Calculated properties

TiRhPd2 (space group P4/mmm) / DFT (r2SCAN) / bulk modulus B_0: 215 GPa
Bi₄CdSe₇ (space group P3̄m1, trigonal) / hybrid DFT (HSE06) / computed band-gap energy: 0.73 eV
HgIn2S4 (space group Fd-3m) / DFT (r2SCAN) / shear modulus of elasticity: 23 GPa / modulus of elasticity: 62 GPa
K₂MnTe₂ (space group Ibam, orthorhombic) / hybrid DFT (HSE06) / computed smallest valence-to-conduction band separation at the same k-point: 3.33 eV
LiCo₃Rh₄ (space group P4/mmm, tetragonal) / DFT (r2SCAN) / volume: 12.8 Å³/atom
Eu₂PdSi₃ (space group P6/mmm, hexagonal) / DFT (r2SCAN) / calculated density: 6.40 g/cm^3 / signed distance to the hull of all other phases (positive above): -86 meV per atom / crystal binding energy relative to isolated atoms: 4.55 eV/atom / total density of states (TDOS) at E_F: 0.75 per eV per atom
NaCuMnSe₂ (space group P3m1, trigonal) / DFT (r2SCAN) / maximum local magnetic moment: 4.14 μ_B / magnetic polarization J: 0.00 T / magnetic energy difference ΔE = E_other − E_FM (lowest-energy other order): -89 meV per magnetic atom
LiScCl3 (space group Fddd) / DFT (r2SCAN) / relative volume expansion due to spin polarization: 1.39 % / Σ_M: 0.42 %
α-CaF₂ / hybrid DFT (HSE06) / volume: 13.6 Å³/atom; vs observed: volume 13.59 Å³/atom (diffraction)
Mn₆CoGe₆ (space group P6/mmm, hexagonal) / DFT (r2SCAN) / volume: 14.0 Å³/atom
GdAl4 (space group Imma) / DFT (r2SCAN) / calculated density: 4.63 g/cm^3 / signed distance to the hull of all other phases (positive above): 10 meV per atom / crystal binding energy relative to isolated atoms: 4.03 eV/atom / total density of states (TDOS) at E_F: 0.23 per eV per atom; vs observed: GdAl4 (phase not stated): density 4.568 g/cm³ (X-ray density)
RbCuZrS₃ (space group Cmcm, orthorhombic) / DFT (r2SCAN) / ΔH_f: -1.49 eV/atom
LaCoRuAs2 (space group Cccm) / DFT (r2SCAN) / net spin moment: 0.00 μ_B/atom
WOCl₃ (space group P4₂nm, tetragonal) / hybrid DFT (HSE06) / computed smallest valence-to-conduction band separation at the same k-point: 1.31 eV
Cs2ZnMn2Se4 (space group P42/nnm) / r2SCAN+rVV10 / volume: 28.7 Å³/atom
NaOH (space group Cmcm, orthorhombic) / r2SCAN+rVV10 / ΔH_f: -1.47 eV/atom; vs observed: formation enthalpy -425 kJ/mol, or -1.47 eV/atom (rhombic, 298 K)
SrAgSi₃ (space group I4mm, tetragonal) / DFT (r2SCAN) / net spin moment: 0.00 μ_B/atom
rhombohedral BaTiO₃ / r2SCANh / ΔH_f: -3.43 eV/atom; vs observed: BaTiO3 (P4mm): formation enthalpy -1660 kJ/mol, or -3.441 eV/atom (298 K, Barin's thermochemical tables)
Mg3TeSeS (space group Cc) / DFT (r2SCAN) / net spin moment: 0.00 μ_B/atom
LiCaCrF₆ (space group P3̄1c, trigonal), element: Li / DFT (r2SCAN) / energy above hull after full Li removal: 5 meV per atom
Zr₄Sb₂H (space group I4/mmm, tetragonal) / DFT (r2SCAN) / ΔH_f: -0.74 eV/atom
KPt₃Cu₂ (space group P6/mmm, hexagonal) / DFT (r2SCAN) / net spin moment: 0.00 μ_B/atom
hexagonal Bi₂Ge₂Te₅ (space group P3̄m1, trigonal) / r2SCAN+rVV10 / shear modulus of elasticity: 24 GPa / modulus of elasticity: 58 GPa
ScNi₄B₂ (space group P4₂/mnm, tetragonal), double counting: fixed, kelvin: 600 / PBEsol+DMFT at 600 K with a fixed double counting, paramagnetic / DMFT-calculated electronic gap of the paramagnet: 0.0 eV / DMFT mass renormalization: 1.2 / γ per formula unit (DMFT): 8.3 mJ/(mol K²) / largest screened local moment along one axis from paramagnetic DMFT: 0.0 μ_B / largest DMFT instantaneous local moment m_inst along the spin quantisation axis: 1.05 μ_B
TiTaRe (space group I4mm, tetragonal) / DFT (r2SCAN) / net spin moment: 0.00 μ_B/atom
NaAgFe2O4 (space group P21) / r2SCAN+U / computed band-gap energy: 1.87 eV
Cs2MgMnF6 (space group P-6m2) / r2SCAN+U / ΔH_f: -3.26 eV/atom
LiCo₆Si₄P₂ (space group P6/mmm, hexagonal) / DFT-PBE / net spin moment: 0.00 μ_B/atom
Ba₂Eu₂Sb₂O (space group I4/mmm, tetragonal) / r2SCAN+rVV10 (remark: the magnetic order is undecided) / net spin moment: 2.00 μ_B/atom
AuInO₂ (space group P6₃/mmc, hexagonal) / DFT (r2SCAN) / ΔH_f: -1.16 eV/atom
CeAgSb2 (space group P4/nmm) / DFT (r2SCAN) / ΔH_f: -0.79 eV/atom
Tl₂SrSnTe₄ (space group I4̄2m, tetragonal) / r2SCAN+rVV10 / volume: 34.1 Å³/atom